alpha-sodium aluminate, -1% uniaxial strain along [1-100] | PBEsol | effective mass of electrons 0.39 m0
hexagonal lanthanum oxide (P-3m1), -1% uniaxial strain along [0001] | GW (G₀W₀@PBEsol) | calculated VBM–CBM gap 5.4 eV [expt.: unstrained La2O3 (P-3m1): band gap = 5.5 eV (optical edge)]
monoclinic Al4As3Sb (Cm) | SevenNet-l3i5+D3(BJ) (machine-learned potential) | mean atomic volume 25 Å³ per atom
trigonal Mo4SSeTe6 (P3m1) | LDA (remark: doubtful: it includes the strain energy of another functional's geometry) | formation energy from the elements -0.4 eV atom⁻¹
hcp aluminum (P63/mmc) | PBE | C13 54.15 GPa | C33 117.2 GPa | C44 14.30 GPa | Poisson's ratio (Voigt–Reuss–Hill average) 0.363 | vL (polycrystal) 6.300 km s⁻¹ | polycrystalline shear wave velocity 2.920 km s⁻¹ [expt.: Al (fcc, Fm-3m): Poisson's ratio = 0.35, transverse speed of sound = 3100 m/s (293 K); Al (phase not stated): longitudinal speed of sound = 6.42 km/s (rolled, isotropic)]
La3Co4Ga4 (Immm) | PBE | cell length a 4.518 Å | unit-cell parameter b 6.547 Å | unit-cell parameter c 14.31 Å
cubic NiSi2 (nickel disilicide) (Fm-3m), -3% uniaxial strain along [001] | revPBE (remark: without LO-TO splitting) | highest phonon wavenumber at q = 0 (without LO–TO splitting) 350 cm^-1
tetragonal GeScInSe4 (I-4m2), +2% biaxial strain in the (001) plane | PBEsol | cell length a 5.583 Å | unit-cell parameter c 10.85 Å | density ρ 5.387 g cm⁻³ | average nearest-neighbour interatomic distance 2.682 Å | smallest first-neighbour distance of scandium 2.666 Å | distance from Sc to its farthest first-shell neighbor 2.792 Å
cubic lead titanate | PBE | shear modulus (VRH average) 92.29 GPa | Young's modulus (Voigt–Reuss–Hill average) 235.0 GPa | C11 281.5 GPa | C12 118.4 GPa | C44 100.2 GPa [expt.: C11 = 234 GPa (cubic paraelectric, 783 K), C44 = 62 GPa (cubic paraelectric, 783 K); PbTiO3 (P4mm): Young's modulus = 81 GPa (298 K)]
GaSbP2 (P-4m2) | PBE | mean atomic volume 25 Å³ per atom
orthorhombic ScGaAlN3 (Cmcm) | SevenNet-l3i5 (machine-learned potential) | shear modulus (VRH average) 123.5 GPa | Young's modulus (Voigt–Reuss–Hill average) 311.4 GPa | largest normal-mode wavenumber at the simulation cell's Brillouin-zone center 707.3 cm^-1 | configurational energy (I4mm ordering taken as zero) -11.18 meV/atom
orthorhombic Rh2Co2Pb5 (Fmmm) | PBE | magnetic moment 0.0 μB per atom